Simulation summary

HSE06@PBE predicts that TaBiBa2O6 [Pmm2] has a calculated direct gap Eg,dir of 3.387 eV. In the lab, TaBiBa2O6 (R-3) shows a band gap of 3.2 eV (film, 40 nm, optical absorption).
GGA-PBE gives rubidium germanium iodide (RbGeI3) [Pm-3m] (under 1 GPa) a unit-cell parameter a of 5.887 Å, a ρ of 4.386 g/cm^3, a mean nearest-neighbor separation of 3.187 Å, a minimum first-shell distance around Ge of 2.943 Å, a longest center-to-vertex distance in the Ge coordination polyhedron of 2.943 Å and a volumetric strain of -4.797 %. As measured, RbGeI3 (Pm-3m) at ambient pressure has a = 5.994 Å (diffraction).
GGA-PBE predicts that Zr2N2O [P21/m] (+3% biaxial strain in the (001) plane) has a lowest zone-center optical phonon frequency (negative if imaginary) of -52.37 cm-1.
PET-OMat-S (machine-learned potential) gives Cd4Ni3 [C2/m] an atomic volume of 17.7 A^3/atom.
rev-vdW-DF2 gives WMo3Te8 [P-6m2] a me* of 0.49 m0.
GGA-PBE predicts that cobalt chromate (CoCrO4) [Cmcm] ((010) in-plane biaxial strain of +0.8%) has a unit-cell parameter a of 5.607 Å, a unit cell dimension b of 8.249 Å, a c-axis length of 6.189 Å, a ρ of 4.059 g/cm^3, a mean nearest-neighbor separation of 1.720 Å and a minimum first-shell distance around Cr of 1.637 Å. When CoCrO4 (Cmcm) is measured, a = 5.524, b = 8.308, c = 6.234 Å (diffraction, on the paper's own axes). When unstrained CoCrO4 (phase not stated) is measured, the density is 4 g/cm³ (298 K).
GGA-PBEsol predicts that lanthanum lutetium oxide (LaLuO3) [P3m1] ((0001) in-plane biaxial strain of -1%) has an atomic volume of 14.2 A^3/atom.
GGA-PBEsol gives ScAl3O6 [Cm] (on the lattice of GaAl3O6) a mean nearest-neighbor separation of 1.864 Å and an average distance from the Sc site to its 5 nearest neighbors of 1.938 Å.
optB88-vdW gives CdSnCl4 [C2/m] (remark: doubtful: it includes the strain energy of another functional's geometry) a formation enthalpy of -1.24 eV atom⁻¹.
GGA-PBE predicts that FeNiN [P4/mmm] (+1% biaxial strain in the (001) plane) has a density of states N(E) averaged over approximately EF ± 0.2 eV of 0.760 states/eV per atom, an average vF of 2.604 10⁵ m/s, a spin polarization near the Fermi level of -10.99 %, a largest atomic spin magnetic moment of 2.309 Bohr magnetons, a total energy per atom referenced to zero strain of 2.079 meV/atom and an average in-plane stress (tensile positive) of 4.083 GPa.
GGA-PBEsol predicts that HfTi2CN2 [I4mm] ((001) in-plane biaxial strain of +1.2%) has a unit-cell parameter a of 3.105 Å, a c-axis length of 13.07 Å, a ρ of 8.277 g/cm^3, a mean nearest-neighbor separation of 2.105 Å, a minimum first-shell distance around Hf of 2.196 Å and a longest center-to-vertex distance in the Hf coordination polyhedron of 2.224 Å.
AM05 gives tungsten (W) [Im-3m] an atomic volume of 15.7 A^3/atom. Experiment gives it a volume of 15.85 Å³/atom (diffraction).
r²SCAN predicts that carbon dioxide (CO2) [P6222] has a formation enthalpy of -0.67 eV atom⁻¹.
GFN1-xTB (tight binding) gives ScB4P5 [R3m] an atomic volume of 13.4 A^3/atom.
PET-MAD-S 1.6 (machine-learned potential) predicts that chalcopyrite magnesium silicon nitride [I-42d] has an atomic volume of 10.6 A^3/atom.
GGA-PBE predicts that ZnMgSSe [P3m1] has a calculated direct gap Eg,dir of 1.753 eV.